Computed values

r²SCAN run on Ba2CdSe3 [Pnma] finished: electronic contribution to the dielectric constant from r2SCAN = 5.61
G0W0 with spin-orbit coupling run on Ba2PbGeO5 [P21] finished: theoretical band gap E_g = 4.26 eV
RPA on RPBE's orbitals, for r2SCAN's lowest face run on Ta-Zn-Al compound TaZn₂Al [#123] finished: γ_RPA = 2.00 J/m2
r²SCAN run on HfGeTe [#129] finished: mean atomic volume = 23.8 Å^3/atom; vs experiment: volume = 21.22 Å³/atom (diffraction)
r²SCAN run on K₂ZnS₂ (potassium zinc sulfide) [#72] finished: net spin moment = 0.00 μB per atom
r2SCAN+rVV10, against HSE06's band edges run on Ba₇Bi₄O (barium bismuth oxide) [#12], Mg in an interstitial position (Mgᵢ) finished: donor depth below E_c = 0.45 eV, deepest defect level measured from the nearest band edge = 0.57 eV
HSE06 run on MgVO3 [Cmcm] finished: theoretical direct band gap = 4.25 eV, volumetric mass density = 2.96 g cm⁻³, energy relative to competing phases = -47 meV/atom
r2SCAN+rVV10 run on zinc antimonate [#136] finished: Wulff shape elongation = 1.24, ECS flatness = 1, Wulff area fraction of the main facet family = 29 %, mean specific surface energy of the Wulff polyhedron = 1.65 J/m2, 5 nm particle formation energy = -1.527 eV per atom, Wadell sphericity of the Wulff polyhedron = 0.948
r²SCAN run on CaPd3Ga2 [P6/mmm] finished: net spin moment = 0.00 μB per atom
r²SCAN run on K₃Mg₂F₇ (potassium magnesium fluoride) [#139] finished: E_f = -3.47 eV per atom
r2SCAN+U run on O3-nickel dioxide finished: bulk modulus = 65 GPa
r²SCAN run on Nb-Re compound NbRe [#65], dilute Rh impurity finished: rhodium heat of solution = 0.28 eV, ΔH_sol(Rh) at saturation = 0.91 eV, misfit volume of Rh = -0.5 Å³